{"compound": "ZnSnPAs", "space_group": "Pmm2", "method": "PET-OMat-S (machine-learned potential)", "E_f [eV per atom]": -0.2}
{"compound": "SbNbSe4", "space_group": "P-6m2", "method": "PBE", "remark": "doubtful: it includes the strain energy of another functional's geometry", "E_f [eV per atom]": -0.3}
{"compound": "Li2LaIn", "space_group": "Fm-3m", "method": "RPBE+D3", "E_f [eV per atom]": -0.4}
{"compound": "NiPt", "space_group": "Pm-3m", "expt.": "NiPt (P4/mmm): formation enthalpy = -19 kJ/mol, or -0.096 eV/atom (298 K, calorimetry)", "method": "r²SCAN", "E_f [eV per atom]": 0.0}
{"compound": "wurtzite boron phosphide", "expt.": "BP (F-43m): formation enthalpy = -115.5 kJ/mol (298 K, fluorine combustion calorimetry)", "method": "PET-MAD-S 1.6 (machine-learned potential)", "E_f [eV per atom]": -0.5}
{"compound": "Ti3Hf2C2N3", "space_group": "Imm2", "method": "PBE", "E_f [eV per atom]": -1.4}
{"compound": "YAlN2", "space_group": "P3m1", "method": "LDA", "remark": "doubtful: it includes the strain energy of another functional's geometry", "E_f [eV per atom]": -1.5}
{"compound": "Sb2Ga2N3As", "space_group": "Cm", "method": "PBE", "E_f [eV per atom]": 0.1}
{"compound": "ScPb3B3", "space_group": "R3m", "method": "LDA", "remark": "doubtful: it includes the strain energy of another functional's geometry", "E_f [eV per atom]": 0.7}
{"compound": "yttrium scandate", "space_group": "P3m1", "method": "PBEsol", "E_f [eV per atom]": -3.6}
{"compound": "YHfFe4", "space_group": "F-43m", "system": "spins ferromagnetic", "method": "PBEsol", "E_f [eV per atom]": -0.2}
{"compound": "PdSn4", "space_group": "Ccce", "expt.": "formation enthalpy = -135 kJ/mol, or -0.2798 eV/atom", "method": "PBEsol", "E_f [eV per atom]": -0.3}
{"compound": "NaNi4Sb12", "space_group": "Im-3", "method": "PET-OMat-S (machine-learned potential)", "E_f [eV per atom]": -0.2}
{"compound": "CaMgW2Se8", "space_group": "I-4", "method": "MS2", "remark": "doubtful: it includes the strain energy of another functional's geometry", "E_f [eV per atom]": -0.5}
{"compound": "Ru3Nb2N5", "space_group": "R-3m", "method": "PET-OMat-S (machine-learned potential)", "E_f [eV per atom]": 0.0}
{"compound": "AuBiBr4", "space_group": "Cmmm", "method": "PBE+D3(BJ)", "E_f [eV per atom]": -0.6}
{"compound": "Ge3Cd3STe5", "space_group": "Pmmm", "method": "PBE", "E_f [eV per atom]": -0.2}
{"compound": "CaMgS2", "space_group": "P4/mmm", "method": "LDA", "E_f [eV per atom]": -2.0}
{"compound": "W2GeSiTe8", "space_group": "Pmmm", "method": "PBEsol", "E_f [eV per atom]": 0.3}
{"compound": "InGaAl2Se6", "space_group": "R3", "method": "PBE", "E_f [eV per atom]": -0.6}
{"compound": "ordered MgS0.8Se0.2", "space_group": "Imm2", "method": "LDA", "remark": "doubtful: it includes the strain energy of another functional's geometry", "E_f [eV per atom]": -1.4}
{"compound": "Hf2ZrNbN4", "space_group": "Pmm2", "method": "r²SCAN", "remark": "doubtful: it includes the strain energy of another functional's geometry", "E_f [eV per atom]": -1.8}
{"compound": "ZrTi2N3", "space_group": "P-3m1", "system": "P3m1 order with 17% unlike pairs", "method": "vdW-DF-cx", "E_f [eV per atom]": -2.2}
{"compound": "Mg5S2Se2Te", "space_group": "Imm2", "method": "SevenNet-l3i5 (machine-learned potential)", "E_f [eV per atom]": -1.2}